Simulation summary

GGA-PBEsol predicts that tetragonal VSiSb [#129] has an E_form of -0.38 eV/atom.
r²SCAN gives tetragonal CoMg4 [#87] an E_form of 0.12 eV/atom.
GGA-PBEsol predicts that trigonal Al4PAsSb2 [#156] has an E_form of -0.25 eV/atom.
r²SCAN predicts that tetragonal Co3V2 [#139] has an E_form of -0.04 eV/atom.
WC predicts that cubic Cs2Te [#225] has an E_form of -1.22 eV/atom. As measured, Cs2Te (Pnma) has a formation enthalpy of -363 kJ/mol (at 298.15 K, by solution calorimetry).
HSE gives Ag2SnTe3 [Imm2] (remark: doubtful: it includes the strain energy of another functional's geometry) an E_form of -0.22 eV/atom.
HSE gives monoclinic Hg2CdMgS4 [#6] an E_form of -0.71 eV/atom.
WC predicts that monoclinic Sn3GeS8 [#5] (remark: doubtful: it includes the strain energy of another functional's geometry) has an E_form of -0.32 eV/atom.
r2SCAN+SOC gives orthorhombic AlB3P2Sb2 [#35] an E_form of 0.15 eV/atom.
HSE gives hexagonal Ni2CoZr3Si3 [#189] an E_form of -0.78 eV/atom.
TM predicts that fluorite-type CuAl2 has an E_form of -0.09 eV/atom. As measured, CuAl2 (θ, I4/mcm) has a formation enthalpy of -40.2 kJ/mol.
LAK predicts that tetragonal Mg2Ge [#129] has an E_form of -0.10 eV/atom. In the lab, Mg2Ge (Fm-3m) shows a formation enthalpy of -115 kJ/mol.
r²SCAN gives tetragonal ZrCdCs2O4 [#82] an E_form of -2.25 eV/atom.
optB86b-vdW predicts that Ca2LaTaO6 [P21/c] (remark: doubtful: it includes the strain energy of another functional's geometry) has an E_form of -3.37 eV/atom.
HSE predicts that tetragonal Al4Ti2Y [#139] (remark: doubtful: it includes the strain energy of another functional's geometry) has an E_form of -0.48 eV/atom.
GGA-PBEsol gives monoclinic NbY2KO6 [#12] an E_form of -3.11 eV/atom.
revTPSS predicts that Ca2Y4PtAu5 [I4/mmm] (remark: doubtful: it includes the strain energy of another functional's geometry) has an E_form of -0.82 eV/atom.
GGA-PBEsol gives CuAl2Se3Cl [Cm] an E_form of -0.80 eV/atom.
AM05 gives Zn2Si2P3Sb [C2] (remark: doubtful: it includes the strain energy of another functional's geometry) an E_form of -0.19 eV/atom.
optB86b-vdW gives BaPbF6 [R-3m] (remark: doubtful: it includes the strain energy of another functional's geometry) an E_form of -2.83 eV/atom.
PET-OMat-S (machine-learned potential) gives tetragonal MoW2VSi8 [#123] an E_form of -0.40 eV/atom.
WC predicts that tetragonal GaMo2Ta [#123] has an E_form of -0.08 eV/atom.
r2SCAN+rVV10 gives rhombohedral Cd4MgS2Se3 [#160] an E_form of -0.92 eV/atom.
GGA-PBEsol predicts that tetragonal Cu2CaSiSe4 [#121] has an E_form of -0.66 eV/atom.
PBEsol+D3(BJ)-ATM predicts that Cu2ScAlCl8 [C2] has an E_form of -1.39 eV/atom.
HSE gives cubic Ni7Au [#225] (remark: doubtful) an E_form of -0.10 eV/atom.
HSE predicts that monoclinic RuCo2VTa2 [#12] has an E_form of -0.09 eV/atom.
r2SCAN+SOC gives orthorhombic Ga3InSbAs3 [#38] (remark: doubtful: it includes the strain energy of another functional's geometry) an E_form of -0.37 eV/atom.
PET-OMAD-S (machine-learned potential) gives tetragonal ZnPt4Ag3 [#139] an E_form of -0.08 eV/atom.
r2SCAN-L gives orthorhombic MgCd2SeTe2 [#44] an E_form of -0.77 eV/atom.
r2SCAN+SOC gives BeCuAgGeTe4 [I-4] an E_form of -0.15 eV/atom.
HSE predicts that tetragonal In2Co3W [#123] has an E_form of 0.49 eV/atom.